First-principles data

In6 Y1 (P4/nbm, #125)
functional: PBEsol
bulk modulus K: 54 GPa

Sr2AlNbO6 (Fm-3m), Na substituting for Nb, 1 in 4
functional: BEEF-vdW
energy of substitution: 11.82 eV

Pb2CdSnSe4 (R3m), (11-20) surface, 6.3 Å film
functional: SG4
computed min. direct gap: 0.364 eV

VOF (vanadium(III) oxyfluoride) (P4₁2₁2, #92), neutral Li at an interstitial site, simulation box of 24 atoms
functional: PBEsol
density of states within about 0.4 eV of the Fermi energy: 0.551 states/eV per atom
spin polarization near the Fermi level: 99.97 %
total spin moment per cell: 17 μ_B
max. atomic spin moment m_s: 1.738 μ_B

As2 Ir1 La1 Pd1 (P4/nmm, #129), Zr-for-La substitution, site fraction 1/8
functional: PBEsol
density of states within about 0.4 eV of the Fermi energy: 0.422 states/eV per atom

Cr1 Ga1 Pd14 (P4/mmm, #123), neutral Pd vacancy (site 3 of 5), simulation box of 32 atoms
functional: r2SCAN
mean outward NN displacement Δr around the defect: -0.037 angstrom
largest atomic shift in the host crystal: 0.039 angstrom

GeSi3C (R3m), Al substituting for Si (site 3 of 6), 1 in 18
functional: LDA
remark: doubtful: it includes the strain energy of another functional's geometry
energy of substitution: 1.12 eV

Mo3S5Se (P3m1)
functional: r2SCAN+rVV10
a: 3.196 angstrom
unit-cell parameter c: 18.75 angstrom

FeCr₂O₄ (iron chromite) (Cmcm, #63), neutral antisite Cr on the Fe sublattice, simulation box of 42 atoms
functional: optB88-vdW
computed width of the largest electronic gap close to E_F: 0.288 eV
computed E_gap (HOMO-LUMO): 0.000 eV
lab value: undoped FeCr2O4 (Fddd): band gap 2.5 eV (single crystal, 10 K, optical conductivity onset from reflectivity)

Cd2 O1 Te1 (I4̄2d, #122)
functional: SevenNet-l3i5 (machine-learned potential)
enthalpy of formation: -0.66 eV per atom

Al1 Ga5 P4 Sb2 (Pmm2, #25), Ge-for-P substitution (next to 4 Ga), site fraction 1/8
functional: PBEsol
remark: doubtful
total spin moment per cell: 0.261 μ_B
max. atomic spin moment m_s: 0.032 μ_B

(112̄0)-oriented H1 In1 K1 Sb1 surface (R3m, #160), 9.1 Å thick film
functional: HISS
computed band gap: 1.86 eV

ferroelectric lithium tantalate (R3c, #161), Na-for-Li substitution, site fraction 1/8
functional: HSE06
computed width of the largest electronic gap close to E_F: 5.243 eV
computed E_gap (HOMO-LUMO): 5.243 eV
lab value: undoped LiTaO3 (R3c): band gap 4.7 eV

Cs4 S1 Se1 (R3̄m, #166), Cl-for-S substitution, site fraction 1/4
functional: r2SCAN
remark: doubtful: the moment doesn't fit the electron count, so bands are partly filled on this k-mesh
total spin moment per cell: 0.750 μ_B
max. atomic spin moment m_s: 0.012 μ_B

Ba1 Ge1 Pd2 (R3̄m, #166)
functional: PBEsol
elastic stiffness c13: 37.49 GPa
elastic stiffness c33: 94.02 GPa
elastic stiffness c44: 12.95 GPa
Hill-averaged Poisson ratio: 0.350
v_L (polycrystal): 3.564 km/s
S-wave velocity of the polycrystalline material: 1.714 km/s

Fe5 O8 (C2/m, #12)
functional: PBEsol
lowest zone-centre optic mode frequency (negative when imaginary): 168.1 cm⁻¹

In2 O6 Sn1 Zn1 (R3, #146)
functional: r2SCAN+rVV10
computed width of the largest electronic gap close to E_F: 1.864 eV
computed E_gap (HOMO-LUMO): 1.864 eV

La2 O5 Pb1 (Pbam, #55)
functional: HSE06
enthalpy of formation: -2.50 eV per atom

Sr3V2O8 (R-3m), Nb substituting for Sr (10-fold site), 1 in 6
functional: DD-r2SCANH
remark: doubtful
computed width of the largest electronic gap close to E_F: 2.485 eV
computed E_gap (HOMO-LUMO): 2.485 eV
lab value: undoped Sr3V2O8 (R-3m): optical gap 3.75 eV (powder, diffuse reflectance edge)

Ge5Te6 (C2/m), (110) surface, 11.6 Å film
functional: LDA
electron affinity: 4.53 eV

Ta4CoSi (I422), (100) surface, 12.2 Å film
functional: r2SCAN
computed band gap: 0.00 eV

Ge1 I1 La1 (P3̄m1, #164), sheet, number of layers: 2
functional: r2SCAN+D3(BJ)
remark: doubtful
density of states within about 0.2 eV of the Fermi energy: 0.298 states/eV per atom

(112̄0)-oriented Ca1 Pb2 Te3 surface (P3̄m1, #164), 11.3 Å thick film
functional: r2SCAN
E_surf: 0.48 J m-2

C14 Laves phase Na₂Ba (P6₃/mmc, #194), neutral N at an interstitial site, simulation box of 36 atoms
functional: HSE06
density of states within about 0.4 eV of the Fermi energy: 0.679 states/eV per atom

(100)-oriented perovskite InCrO₃ surface, 8.0 Å thick film
functional: HSE06
remark: not the ground state
mean nearest-neighbour (NN) spacing: 1.962 angstrom
film thickness (nucleus to nucleus): 7.057 angstrom
minimum atomic pair distance r_min: 1.856 angstrom

TiS (titanium monosulfide) (P6₃/mmc, #194), (112̄0)-oriented surface, 11.2 Å thick film
functional: AM05
vacuum work function: 3.65 eV

Ir3CuAl4 (P4/mmm), neutral N interstitial, 32-atom cell
functional: SOGGA
remark: doubtful: the average over energy may be far from the value at the Fermi level itself, and can even change the other way
density of states within about 0.4 eV of the Fermi energy: 0.221 states/eV per atom

Ba1 Fe1 O4 Sr1 (Cmcm, #63)
functional: r2SCAN
a: 5.546 angstrom
lattice constant b: 12.72 angstrom
unit-cell parameter c: 5.547 angstrom

Sb2 Se1 Te2 (P2₁/m, #11), sheet, 1-layer
functional: r2SCAN+D3(BJ)
enthalpy of formation: -0.10 eV per atom

vacancy-ordered double perovskite potassium hexachlorotitanate (Fm3̄m, #225)
functional: r2SCAN
a: 9.821 angstrom
lab value: a = 9.78 Å (cubic)

Al1 As4 B1 Ga2 (Cm, #8)
functional: r2SCAN+rVV10
computed band gap: 0.78 eV

Ge1 O6 Ti2 (C222, #21)
functional: rigid-ion Morse (force field)
remark: doubtful: the cell and its end members may not have kept one structure
enthalpy of mixing ΔH_mix from the P6222 end members TiO₂ and GeO₂: 0.876 meV atom⁻¹